First-principles data

Compound & Symmetry & Case & Functional & Remark & Result & measured \\
\hline
SrNiH6 & R-3m & - & HSEsol+SOC & - & computed smallest direct gap 3.567 eV; hole mass (harmonic mean over directions) 0.492 m_e & - \\
Mg₃HfTi₂N₆ & No. 12 & (010) surface, 4.6 Å thick & r2SCAN meta-GGA & - & computed smallest direct gap 0.330 eV & - \\
Sn2GeSi & P21/m & (001) surface, 20.9 Å film, hydrogen-capped & r2SCAN meta-GGA & - & computed smallest direct gap 0.465 eV & - \\
Cd₃Se₂Te & No. 9 & (010) surface, 3.8 Å thick & HISS & - & computed smallest direct gap 2.864 eV & - \\
BaBi₂O₆ & No. 162 & - & r2SCAN meta-GGA & - & computed smallest direct gap 1.996 eV & optical gap 2.6 eV (diffuse reflectance) \\
indium(III) phosphate (InPO₄) & No. 82 & (100) surface, 7.8 Å thick & HSE12s & - & computed smallest direct gap 5.570 eV & - \\
Sn4GeS5Se5 & Cm & sheet, 2 layers & r2SCAN+D3(BJ) & - & computed smallest direct gap 0.781 eV & - \\
Hf₂ZrS₄Se₂ & No. 5 & 2D sheet, 2L & DFT-LDA & - & computed smallest direct gap 1.290 eV & - \\
Ga₄AlN₂P₃ & No. 160 & (11-20) surface, 3.6 Å thick & HSE06 hybrid DFT & - & computed smallest direct gap 3.271 eV & - \\
SiC & R3m & sheet, 2 layers & HISS & - & computed smallest direct gap 3.407 eV; hole mass (harmonic mean over directions) 1.396 m_e & bulk SiC (cubic, F-43m): smallest direct gap 6.0 eV (300 K) \\
KRhSe₂ & No. 164 & (10-10) surface, 13.2 Å thick & GW (G0W0@PBEsol) & - & computed smallest direct gap 1.307 eV & - \\
silicon(II) sulfide (SiS) & No. 36 & - & HSE06+D3 & - & computed smallest direct gap 0.947 eV & - \\
Al₂Si₂P₃Br₃ & No. 157 & - & sX-LDA & - & computed smallest direct gap 2.688 eV; hole mass (harmonic mean over directions) 1.303 m_e & - \\
durangite (NaAlAsO₄F) & - & (010) surface, 8.5 Å thick & N12-SX & - & computed smallest direct gap 1.677 eV & - \\
Cs₂KInCl₆ & No. 225 & (110) surface, 15.4 Å thick & HSEsol+SOC & - & computed smallest direct gap 4.753 eV & - \\
TlAsSe3 & P21 & (100) surface, 19.1 Å film & HISS & - & computed smallest direct gap 1.657 eV & - \\
Sr₂Ca₂SbBiO & No. 107 & - & HISS+SOC & - & computed smallest direct gap 1.266 eV; hole mass (harmonic mean over directions) 0.240 m_e & - \\
FeAs₄ & No. 12 & (110) surface, 10.5 Å thick & HSE06 hybrid DFT & - & computed smallest direct gap 0.820 eV & - \\
HgPtCl6 & C2/m & sheet, 2 layers & SCAN+rVV10 & - & computed smallest direct gap 1.599 eV & - \\
MgCdZn₃Te₅ & No. 8 & (010) surface, 4.4 Å thick & HSE06 hybrid DFT & - & computed smallest direct gap 3.178 eV & - \\
Ge₄S₂SeTe & No. 11 & (010) surface, 5.9 Å thick & HSE06 hybrid DFT & - & computed smallest direct gap 0.964 eV & - \\
LaPbSbO₆ & No. 149 & (11-20) surface, 10.9 Å thick & HSE06 hybrid DFT & - & computed smallest direct gap 3.254 eV & - \\
BaCu₂Se₂ & No. 164 & (11-20) surface, 4.2 Å thick & HSE06 hybrid DFT & - & computed smallest direct gap 2.031 eV & bulk BaCu2Se2 (Pnma): band gap 1.63 eV (diffuse reflectance) \\
ordered InP₀.₆Sb₀.₄ & No. 5 & - & HSE06 hybrid DFT & - & computed smallest direct gap 0.771 eV & - \\
MgCuP & P63mc & - & r2SCAN+rVV10 & - & computed smallest direct gap 0.951 eV & - \\
KBaBi & No. 194 & - & GW (G0W0@r2SCAN) & - & computed smallest direct gap 0.457 eV & - \\
gallium orthovanadate (GaVO₄) & No. 12 & (001) surface, 6.2 Å thick & HISS & - & computed smallest direct gap 4.526 eV & - \\
BiIn2SbTe6 & Pm & - & r2SCAN+D4 & - & computed smallest direct gap 0.482 eV & - \\
Ge3O4 & - & (010) film, about 12 Å thick, with S for the outermost O & HISS & - & computed smallest direct gap 2.637 eV & - \\
K2TlCl3 & Immm & (001) surface, 20.0 Å film & HSE06 hybrid DFT & - & computed smallest direct gap 4.808 eV & - \\
ScBi₃O₆ & No. 14 & (010) surface, 12.3 Å thick & r2SCAN meta-GGA & doubtful: the cell isn't fully relaxed & computed smallest direct gap 2.787 eV & - \\
Sb₆S₄Se₂Te₃ & No. 8 & 2D sheet, 2L & r2SCAN+D3(BJ) & - & computed smallest direct gap 0.550 eV & - \\